Simulation summary

compound, space group, case, measured, functional, remark, result
BeZnSeTe, "P3m1, No. 156", -, -, HSE06@PBE, -, computed bandgap energy 2.09 eV
ordered Ge0.3Si0.7, "Cm, No. 8", -, -, SevenNet-l3i5 (machine-learned potential), -, mean atomic volume 21.3 Å³ per atom
In2AlP2As, "P3m1, No. 156", -, -, DFT-LDA, doubtful: it includes the strain energy of another functional's geometry, formation energy per atom -0.29 eV/atom
Li3Zn, Fm-3m, -, -, DFT (PBEsol), doubtful, G_VRH 9.63 GPa; isotropic Young's modulus in the Voigt–Reuss–Hill (VRH) scheme 25.93 GPa; elastic constant C11 31.18 GPa; elastic constant C12 26.64 GPa; elastic constant C44 22.38 GPa; VRH Poisson's ratio 0.346
HfSe2, -, "freestanding sheet, in-plane uniaxial ε = +2.4%, ⊥ shortest lattice translation", -, DFT (PBE), -, lowest optical-branch frequency at the BZ center (negative for an imaginary mode) 86.67 cm-1
BiAl3O6, "Cm, No. 8", -, -, DFT (PBE), -, computed bandgap energy 1.53 eV
WCrCN, "I-4m2, No. 119", at 6 GPa, -, DFT (PBEsol), -, volumetric strain -1.772 %
CoPd5Br2, -, "sheet, on the lattice of CoPd5I2", -, DFT (r2SCAN), -, work function 5.36 eV
BaPbO2, R-3m, -, -, DFT (PBEsol), -, elastic constant C44 11.91 GPa; VRH Poisson's ratio 0.344; longitudinal wave speed c_L in a polycrystal 3.170 km/s; v_t (polycrystal) 1.545 km/s; Debye temperature from elastic constants 180.4 K
Ca3SnI8, "P3m1, No. 156", biaxially strained by -0.5% in the (0001) plane, -, rev-vdW-DF2, doubtful, hole conductivity effective mass (directional harmonic mean) 2.190 m_e
wurtzite HgTe, P63mc, +2.4% biaxial strain in the (11-20) plane, unstrained HgTe (F-43m): volume 33.85 Å³/atom (diffraction), BLYP, -, mean atomic volume 41.5 Å³ per atom
NbMoN2, "P-3m1, No. 164", "+2% equibiaxial strain in (0001), other strain components zero", -, DFT (r2SCAN), -, density of states within about 0.2 eV of the Fermi energy 0.415 states/eV per atom; mean magnitude of the group velocity on the Fermi surface 5.680 10⁵ m/s; E_strained − E_unstrained 18.59 meV/atom; average in-plane stress (tensile positive) 13.92 GPa
ilmenite-type LiNbO3, R-3, -, LiNbO3 (R3c): formation enthalpy -1338 kJ/mol, DFT (PBE), doubtful: it includes the strain energy of another functional's geometry, formation energy per atom -2.53 eV/atom
BiSeCl, Pnma, -, -, PBE+D3(BJ), -, cell parameter a 7.074 Å; b 4.006 Å; c 11.61 Å; ρ_calc 6.531 g/cm3; mean nearest-neighbour (NN) spacing 2.837 Å; d_min(Cl–first shell) 2.945 Å
Si2GeO6, "C222, No. 21", uniaxial [100] strain of +0.8%, -, DFT (PBEsol), -, mean atomic volume 14.7 Å³ per atom
AuInCl4, C2/m, at 0.5 GPa, -, GW (G0W0 from PBE), -, computed bandgap energy 2.38 eV